Crystal  Symmetry  System  Method  Remark  Computed band gap [eV]  experiment
AlCu  P4/mmm  -2% biaxial strain in the (110) plane  PBE  -  0.00  unstrained AlCu (body-centered orthorhombic): band gap = 0 eV (metallic, no gap)
ordered Hf0.8Zr0.2Se2  -  nanosheet  PBEsol  -  0.38  -
Cd2WMoO8  P2  +2.4% uniaxial strain along [001]  HSE06  -  3.81  -
ordered GaTe0.25Se0.75  P3m1  +2.25% uniaxial strain along [11-20]  HSE06@PBE  doubtful: the step to a band edge, which was taken from another method's bands, may not hold here  0.43  -
AgCuBr2  P3m1  -  PBE0+D3(BJ)-ATM  -  2.74  -
LiGaMo2O8  P-1  -3.6% biaxial strain in the (010) plane, other dimensions held  PBEsol  doubtful: two programs disagree under PBEsol  3.00  -
Ba2ZrSnO6  Fm-3m  on the lattice of Ba2TiSnO6  PBE  -  4.51  unstrained BaZr0.5Sn0.5O3 (alloy, Pm-3m): band gap = 4.2 eV (UV-vis diffuse reflectance at room temperature)
NiCu5Al2  R-3m  on the lattice of AgCu5Al2  BLYP  -  0.00  -